Simulation summary

1. K3In2Br5 (space group #139), biaxially strained by -1.2% in the (100) plane: r2SCAN lattice constant c 32.68 Å, density 3.471 g/cm³, mean distance to the nearest neighbour 3.261 Å, shortest distance from In to its first shell of neighbours 3.266 Å, longest distance from In to its first shell of neighbours 3.306 Å, strain normal to the (100) plane 1.130 %
2. Ta2MoSiC4 (space group P3m1): r2SCAN (remark: doubtful: two programs disagree under PBEsol) lattice constant c 11.12 Å
3. scheelite-type YVO4 (space group #88), biaxially strained by -2.4% in the (100) plane: HSE06 lattice constant c 10.93 Å, density 4.925 g/cm³, mean distance to the nearest neighbour 1.811 Å, shortest distance from Y to its first shell of neighbours 2.329 Å, longest distance from Y to its first shell of neighbours 2.353 Å, strain normal to the (100) plane 2.316 % [measured: unstrained YVO4 (I41/a): a = 5.032, c = 11.233 Å (powder, synchrotron X-ray diffraction); unstrained YVO4 (zircon, I41/amd): density = 4.23 g/cm³ (single crystal)]
4. CaAuLi3 (space group #107): r2SCAN (remark: doubtful: two programs disagree under PBEsol) lattice constant c 13.18 Å, mean distance from the Li site to its first shell of neighbours 2.914 Å